Task: estimate the r2SCAN+U result for LiTl2CeBr6 (space group P21/c).
Answer: volume per atom 33 Å³/atom

Q: What does r²SCAN give for SnAl₃Sr₂ (space group R3̄m, No. 166)?
A: The volume per atom is 25 Å³/atom.

Task: estimate the r2SCAN+rVV10 result for K2SrCdI6 (space group R3).
Answer: volume per atom 43 Å³/atom

Task: estimate the r²SCAN result for Co₈MnHf₃ (space group R3m, No. 160).
Answer: volume per atom 13 Å³/atom

Q: What does r²SCAN give for NiP₄ (space group C2/c, No. 15)?
A: The volume per atom is 15 Å³/atom.

Q: What does r²SCAN give for EuCoSiN (space group P4/nmm)?
A: The volume per atom is 14 Å³/atom.

Task: estimate the r²SCAN result for Zn₃Au₄AgLa₂ (space group P4̄m2, No. 115).
Answer: volume per atom 21 Å³/atom

Q: What does r²SCAN give for Ti₂BiLiO₆ (space group R3, No. 146)?
A: The volume per atom is 11 Å³/atom.

Q: What does r2SCAN+U+rVV10 give for Ti3SeBr7 (space group P3)?
A: The volume per atom is 27 Å³/atom.

Task: estimate the r²SCAN result for IrMg₃Y₄ (space group P4/mmm, No. 123).
Answer: volume per atom 26 Å³/atom

Q: What does r²SCAN give for BaHgSn (space group P63/mmc)?
A: The volume per atom is 34 Å³/atom.
As measured, BaHgSn (P63/mmc) has a volume of 33.17 Å³/atom (diffraction).

Q: What does r²SCAN give for Rb3TlO3 (space group P21/c)?
A: The volume per atom is 23 Å³/atom.